{"compound": "CuAu-ordered GaAs0.5Sb0.5", "space_group": "No. 115", "system": "ε = +1% along [001], all other strain components zero", "method": "PW91", "computed band gap [eV]": 0.00, "experiment": "unstrained GaAs0.5Sb0.5 (alloy, F-43m): band gap 0.81 eV"}
{"compound": "GeNb2O2", "system": "atomically thin sheet", "method": "SCAN", "computed band gap [eV]": 0.00}
{"compound": "monoclinic ordered Sc0.5In0.5N", "space_group": "No. 12", "method": "mBJ", "computed band gap [eV]": 2.15}
{"compound": "tetragonal AlLaO3", "space_group": "No. 140", "system": "+2% [001] uniaxial strain", "method": "PBE0@PBE", "computed band gap [eV]": 5.67, "experiment": "unstrained AlLaO3 (perovskite, R-3c): band gap 5.6 eV"}
{"compound": "cubic AlFeLa2O6", "space_group": "No. 225", "method": "r²SCAN", "computed band gap [eV]": 0.00}
{"compound": "NaMo6Se8", "space_group": "R-3", "system": "at 2 GPa", "method": "GGA-PBEsol", "computed band gap [eV]": 0.00}
{"compound": "rock salt CaS", "system": "biaxially strained by +1.2% in the (111) plane", "method": "GGA-PBE", "computed band gap [eV]": 2.35, "experiment": "unstrained CaS (Fm-3m): band gap 4.4 eV (indirect)"}
{"compound": "high quartz (O2Si)", "system": "biaxially strained by +1% in the (11-20) plane", "method": "HSE06@PBE", "computed band gap [eV]": 7.46, "experiment": "unstrained O2Si (quartz, P3121): band gap 9.0 eV (approximate)"}
{"compound": "tetragonal BaO6PbSn2", "space_group": "No. 123", "system": "+3.6% [100]/[001] shear strain", "method": "HSE06@PBE", "computed band gap [eV]": 2.85}
{"compound": "orthorhombic ordered Hf0.25Ti0.75O2", "space_group": "No. 21", "system": "at 4 GPa", "method": "r²SCAN", "computed band gap [eV]": 2.68}
{"compound": "monoclinic ordered MgSn0.5Si0.5N2", "space_group": "No. 5", "method": "LDA", "computed band gap [eV]": 2.36}
{"compound": "orthorhombic Al2Ga2InN7Sc2", "space_group": "No. 44", "method": "GGA-PBEsol", "computed band gap [eV]": 1.26}
{"compound": "cubic CuLi2Sb", "space_group": "No. 216", "system": "biaxially strained by -1% in the (001) plane", "method": "revPBE", "computed band gap [eV]": 0.43}
{"compound": "L12 Fe3Al", "space_group": "Pm-3m", "system": "no spin", "method": "AM05", "computed band gap [eV]": 0.00, "experiment": "Fe3Al (Fm-3m): band gap 0 eV (metallic, no gap)"}
{"compound": "orthorhombic ordered Pt2Si0.5Ge2.5", "space_group": "No. 44", "system": "with the lattice vectors of Sn4SiGe5", "method": "GGA-PBE", "computed band gap [eV]": 0.00}
{"compound": "cubic perovskite AlO3Y", "method": "HSE06@PBE", "computed band gap [eV]": 4.67}
{"compound": "cubic NiPdSi", "space_group": "No. 216", "system": "with the lattice vectors of PtPdSi", "method": "WC", "computed band gap [eV]": 0.00}
{"compound": "zinc blende ClCu", "method": "PBE+U", "computed band gap [eV]": 2.07, "experiment": "band gap 3.4 eV"}
{"compound": "tetragonal ordered PbS0.8Se0.2", "space_group": "No. 139", "method": "rSCAN", "computed band gap [eV]": 0.60}
{"compound": "tetragonal NbO4Sc", "space_group": "No. 115", "system": "with the lattice vectors of YNbO4", "method": "r²SCAN", "computed band gap [eV]": 2.29, "experiment": "unstrained NbO4Sc (monoclinic wolframite-type, P2/c): band gap 4.8 eV (powder, UV-vis diffuse reflectance)"}
{"compound": "orthorhombic CoIrRuTa", "space_group": "No. 47", "method": "revTPSS", "computed band gap [eV]": 0.00}
{"compound": "HfSe2", "space_group": "P42/nmc", "method": "r²SCAN", "computed band gap [eV]": 0.50, "experiment": "HfSe2 (1T): band gap 1.1 eV (indirect)"}
{"compound": "Co4N", "space_group": "Pm-3m", "method": "HSE", "computed band gap [eV]": 0.00}
{"compound": "BrCl2CsSn perovskite", "space_group": "No. 123", "system": "+3% biaxial (001) strain at constant perpendicular cell length", "method": "GGA-PBEsol", "computed band gap [eV]": 0.73, "experiment": "unstrained BrCl2CsSn (alloy, Pm-3m): band gap 2.42 eV (diffuse reflectance)"}